Calculations on SnTiSe (P3m1) with MACE-MPA-0 (machine-learned potential) yield a cell volume per atom of 21.6 Å^3/atom.

Calculations on Zn4S3Te (Amm2) with GGA-PBEsol yield a cell volume per atom of 21.3 Å^3/atom.

Calculations on LaCa3 (Pm-3m) with GGA-PBE yield a cell volume per atom of 41.4 Å^3/atom.

Calculations on HfO2 (hafnium oxide) (Pbca) with GGA-PBE yield a cell volume per atom of 11.8 Å^3/atom. Experimentally, HfO2 (Pbca) has a volume of 11.04 Å³/atom (diffraction).

With GGA-PBE, we obtain for CoIrPt4Ni2Si8 (Cm) a cell volume per atom of 14.1 Å^3/atom.

With MACE-MPA-0+D3(BJ) (machine-learned potential), we obtain for KTaO3 (potassium tantalate) (R-3) a cell volume per atom of 15.4 Å^3/atom. Experiment gives KTaO3 (Pm-3m) a volume of 12.69 Å³/atom (298 K, diffraction).

Calculations on α-zirconium with r²SCAN yield a cell volume per atom of 23.5 Å^3/atom. When it is measured, the volume is 23.28 Å³/atom (diffraction).

Calculations on SnPtS4 (P2/m) with vdW-DF-cx yield a cell volume per atom of 20.3 Å^3/atom.